First-principles data

When a (010) slab of orthorhombic hafnium titanium carbide (Hf2TiC3) (space group Cmmm) (film 6.8 angstroms in thickness) is calculated with r2SCAN+rVV10, the electron work function is 4.21 eV.

When a sheet of TiS3 is calculated with DFT-PBEsol, the IP is 5.39 eV.

When AuCuSn2 (space group Pnnm) is calculated with optB88-vdW, the DOS near EF (about ±0.2 eV) is 0.322 states/eV per atom.

Measurements on In0.5Al0.5N (alloy, wurtzite, P63mc) find an optical gap of 2.56 eV (film, sputtered on sapphire, degenerate n-type 10^20-10^21 cm-3, Burstein-Moss shifted). We ran DFT-HSE06 on a (110) slab of tetragonal ordered In0.5Al0.5N (space group I-42d) (film 5.0 angstroms in thickness) and found that its calculated Eg is 1.81 eV.

We ran DFT-r2SCAN on a (100) slab of tetragonal ordered InP0.8As0.2 (space group I-4m2) (film 8.5 angstroms in thickness) and found that its CBM depth below vacuum is 3.97 eV.

We ran DFT-PBEsol on monoclinic Cd3ZnTeSe2S (space group Cm) and found that its calculated Eg is 0.54 eV.

We ran DFT-PBEsol on rhombohedral Cs12O2Br5Cl3 (space group R32) and found that its volume is 39.9 Å3/atom.

When Ga3AlN2As2 (space group Cmm2) is calculated with DFT (LDA), the calculated density is 5.433 g/cm3, the mean NN distance is 2.084 Å, the a-axis lattice constant is 7.060 Å, the cell length b is 7.116 Å, the length of lattice vector c is 5.038 Å and the average distance from As to its 4 nearest neighbors is 2.353 Å.

When a (001) slab of B19 PtTi (film 19.3 angstroms in thickness) is calculated with MACE-MPA-0 (machine-learned potential), the surface energy per unit area is 1.69 J/m2.

When a two-dimensional crystal of orthorhombic ordered Sb2S1.5Se1.5 (space group Pmc2_1) (layer number N = 1) is calculated with HSE06@PBE (remark: doubtful), the CBM depth below vacuum is 4.19 eV.

We ran SevenNet-l3i5+D3(BJ) (machine-learned potential) on the Sb_S defect (site 4 of 5) in trigonal Mo2W2S5Se3 (space group P3m1) (1 of 15 replaced) and found that its substitution energy is 2.22 eV.

When the Au_Cu defect in tetragonal Ag-Cu-Sn compound AgCuSn (space group I4/mmm) (25% Au-doped) is calculated with DFT-PBEsol, the DOS near EF (about ±0.4 eV) is 0.333 states/eV per atom.

When a two-dimensional crystal of ordered In0.75Ga0.25Se is calculated with DFT-PBE (remark: doubtful), the CBM depth below vacuum is 4.18 eV.

When PbSb2O6-type calcium metaantimonate is calculated with HSE06@PBE, the calculated direct gap Eg,dir is 4.855 eV.

When the neutral Te_Pb defect (next to 2 Se and 4 Te) in tetragonal Pb3Sn2Se4Te (space group I4mm) (calculated in a cell of 30 atoms) is calculated with DFT-HSE06 (remark: doubtful: the step to a band edge, which was taken from another method's bands, may not hold here), the calculated highest occupied to lowest unoccupied eigenvalue gap is 0.000 eV.

When a two-dimensional crystal of trigonal TiAsI (space group P3m1) (layer number N = 1) is calculated with rev-vdW-DF2, the cleavage energy is 0.41 J/m2.

When TiO2 (P42/mnm) is measured, the ionisation energy is 7.36 eV (single crystal, (001) face, photoelectron spectroscopy). We ran PBE+U on a (001) slab of titanium dioxide-II (space group Pbcn) (film 4.9 angstroms in thickness) and found that its IP is 6.65 eV.

We ran r2SCAN+rVV10 on the neutral V_Pb defect in tetragonal PZT 50/50 (space group P4mm) (pure-element reservoirs, 30-atom supercell) and found that its defect formation energy is 4.73 eV.

When a (100) slab of monoclinic ordered Zr0.5Ti0.5O2 (space group C2) (film 9.7 angstroms in thickness) is calculated with DFT-PBEsol, the IP is 7.59 eV.

When a (10-10)-oriented slab of titanium (thickness ~13 Å, Co replacing the outermost Ti atoms) is calculated with DFT-PBE, the DOS near EF (about ±0.2 eV) is 1.183 states/eV per atom.

When Hf2Ti2NbN5 (space group Imm2) is calculated with SevenNet-0 (machine-learned potential), the volume is 10.8 Å3/atom.

When a (110) slab of CsCl-type ruthenium aluminide (film 10.5 angstroms in thickness) is calculated with DFT (LDA), the electron work function is 5.00 eV.

When a two-dimensional crystal of monoclinic zirconium tin selenide (ZrSnSe4) (space group P2/m) (layer number N = 1) is calculated with PBE+D3(BJ), the DOS near EF (about ±0.2 eV) is 0.214 states/eV per atom.

When the neutral Te_Bi defect in a sheet of BiSbTe3 (calculated in a cell of 20 atoms) is calculated with DFT-PBE, the calculated largest energy gap near the Fermi level is 0.231 eV and the calculated highest occupied to lowest unoccupied eigenvalue gap is 0.000 eV.

We ran rSCAN on the neutral V_Hf defect in epsilon-hafnium dihydride (space group I4/mmm) (48-atom supercell, H-rich conditions) (remark: doubtful: it includes the strain energy of another functional's geometry) and found that its defect formation energy is -0.07 eV.

When orthorhombic Y-Hf-Ti compound YHfTi2 (space group Pmm2) is calculated with AM05, the calculated Eg is 0.00 eV.

We ran DFT-PBEsol on rhombohedral BST50 (space group R3m) and found that its ΔHf is -3.24 eV atom⁻¹.

We ran DFT-PBEsol on the (11-20) surface of CoCu (space group P-6m2) (7.4 Å film) and found that its DOS near EF (about ±0.2 eV) is 1.112 states/eV per atom, its spin polarisation in the vicinity of the Fermi level is -74.12 % and its maximum local spin moment is 1.787 μB.

When the neutral H_i defect in hexagonal ordered In0.5Ga0.5S (space group P-6m2) (calculated in a cell of 32 atoms) is calculated with DFT (LDA) (remark: doubtful), the total spin magnetic moment of the cell is 0.334 μB and the maximum local spin moment is 0.053 μB.

We ran PBE+D3(BJ) on monoclinic MoTaS2Se2 (space group Cm) and found that its ΔHf is -0.91 eV atom⁻¹.

When the Ru_Fe defect in rhombohedral bismuth iron aluminum oxide (Bi2FeAlO6) (space group R3) (1 of 4 replaced) is calculated with DFT-r2SCAN (remark: not the ground state; doubtful: the moment doesn't fit the electron count, so bands are partly filled on this k-mesh), the total spin magnetic moment of the cell is 14.84 μB and the maximum local spin moment is 4.066 μB.

We ran DFT-r2SCAN on the neutral V_Pd defect in orthorhombic platinum palladium nickel silicide (PtPd2Ni3Si3) (space group Amm2) (calculated in a cell of 36 atoms) and found that its DOS near EF (about ±0.4 eV) is 0.247 states/eV per atom.